Simulation summary

| compound | symmetry | case | method | remark | result | experiment |
|---|---|---|---|---|---|---|
| Pd2PbAs2 | P4/nmm | - | PET-MAD-S 1.6 (machine-learned potential) | - | lowest zone-centre optic mode frequency (negative when imaginary) -41.07 cm-1 | - |
| CdSnTe2 | R-3m | (11-20) facet, 4.5 Å film | PBE | - | surface formation energy 0.10 J m⁻² | - |
| HfTi2CN2 | Immm | (0 1 0) facet, 4.4 Å film | PBE | - | electron work function 2.68 eV | - |
| Pt3SSe5 | P3m1 | - | optB88-vdW | - | DOS within ~0.4 eV of EF 0.230 states/eV per atom | - |
| ordered Hg0.5Zn0.5S | R3m | (11-20) facet, 8.1 Å film | PET-OMat-S (machine-learned potential) | - | surface formation energy 0.21 J m⁻² | - |
| VSiC2 | P3m1 | neutral Si on the C site (next to 4 V), 32-atom cell | PBEsol | doubtful: the average over energy may be far from the value at the Fermi level itself, and can even change the other way | DOS within ~0.4 eV of EF 0.440 states/eV per atom | - |
| 3R-molybdenum(IV) telluride | R3m | - | rev-vdW-DF2 | - | average volume per atom 25.7 Å³/atom | MoTe2 (P63/mmc): volume 24.96 Å³/atom (diffraction) |
| 2H-WSe2 | P63/mmc | - | r2SCAN+rVV10 | - | lattice parameter a 3.300 Å; unit-cell parameter c 13.15 Å | a = 3.286 Å (2H) |
| SnSi2 | Imm2 | (010) surface, 6.1 Å film, hydrogen-capped | r2SCAN | - | E_vac − E_CBM 3.66 eV | - |
| TaNb2N3 | P-62m | - | r2SCAN | - | DOS within ~0.4 eV of EF 0.076 states/eV per atom | - |
| NiCoSi2 | Pmc21 | - | PBE | - | DOS within ~0.2 eV of EF 0.330 states/eV per atom | - |
| TaNbTiVSe8 | P-1 | - | PBEsol | - | DOS within ~0.4 eV of EF 0.579 states/eV per atom; spin polarization near the Fermi level 27.38 %; maximum atom-resolved spin moment 1.325 μ_B; mixing energy relative to Nb2TiVSe8 and Ta2TiVSe8 in the C2/m structure -0.085 meV per atom | - |
| BiAuTe4 | P2/m | neutral Te vacancy (3-fold site), 24-atom cell, from the pure elements | PBEsol | - | formation energy E_f 0.86 eV | - |
| CoPdO2 delafossite | - | (11-20) facet, 4.2 Å film | LDA | - | mean nearest-neighbour (NN) spacing 1.841 Å; film thickness measured between the outermost atomic centers 2.712 Å; shortest interatomic distance 1.796 Å | - |
| Ag3KSe2 | C2/m | (1 0 0) facet, 7.5 Å film | PBE | - | mean nearest-neighbour (NN) spacing 2.762 Å; film thickness measured between the outermost atomic centers 5.629 Å; shortest interatomic distance 2.608 Å | - |
| AlGaTlP3 | Imm2 | (0 1 0) facet, 4.0 Å film | PBE | - | surface formation energy 0.51 J m⁻² | - |
| ordered Cd0.5Zn0.5Cl2 | C2/m | - | PBE+D3(BJ) | - | average volume per atom 23.0 Å³/atom | - |
| AlGa2N3 | I-4m2 | substitutional P on the N site (next to 4 Ga), 1 in 15 | HSE06@PBE | - | calculated largest energy gap near the Fermi level 3.324 eV; calculated ε(lowest unoccupied) − ε(highest occupied) 3.324 eV | AlGa2N3 (alloy, P63mc): band gap 4.09 eV (film, photoluminescence peak) |
| GaAl4 | C2/m | - | PBEsol | - | shortest interatomic distance 2.829 Å | - |
| Ag2KSbTe4 | I-42m | (1 0 0) facet, 18.3 Å film | PBEsol | - | ionization potential 4.58 eV | - |
| ZrNbZn2 | Amm2 | (010) surface, 4.7 Å film | MACE-MPA-0 (machine-learned potential) | - | surface formation energy 1.52 J m⁻² | - |
| rutile TiO2 | P42/mnm | (110) surface, 13.0 Å film | r2SCANh | - | E_vac − E_CBM 4.93 eV | TiO2 (rutile, P42/mnm): electron affinity 4 eV |
| Pb2SeTe | P4mm | (110) surface, 12.7 Å film | LDA | - | calculated lowest direct bandgap 0.743 eV | bulk PbSe0.5Te0.5 (alloy, Fm-3m): band gap 0.3 eV (300 K, optical gap) |
| ZnMgSSe | P3m1 | (11-20) facet, 8.1 Å film | SCAN | doubtful: it includes the strain energy of another functional's geometry | surface formation energy 0.51 J m⁻² | - |
| ordered Sc0.6In0.4N | C2/m | (1 1 0) facet, 9.1 Å film | r2SCAN | - | ionization potential 4.10 eV | - |
| Ta2Nb4HgSn | Pm | - | PBE | - | enthalpy of formation 0.04 eV atom⁻¹ | - |
| YScN2 | P4/mmm | (1 1 0) facet, 9.4 Å film | PBEsol | - | surface formation energy 1.03 J m⁻² | - |
| 1T-tin(IV) selenide | - | sheet, 1 layer | HSE06 | - | ionization potential 6.50 eV | - |
| AlInPAs | R3m | - | LDA | - | average volume per atom 23.6 Å³/atom | - |
| YScTa2O8 | P2 | Mo substituting for Ta (site 1 of 2), 1 in 4 | PBEsol | - | net spin magnetization integrated over the cell 1 μ_B; maximum atom-resolved spin moment 0.757 μ_B | - |
| Ge2SiN4 | R3m | - | vdW-DF | - | calculated largest energy gap near the Fermi level 1.969 eV; calculated ε(lowest unoccupied) − ε(highest occupied) 1.969 eV | - |
| Co3NiSi8 | Pm-3m | Al substituting for Si, 1 in 16 | MACE-MPA-0 (machine-learned potential) | - | ΔE_sub -0.09 eV | - |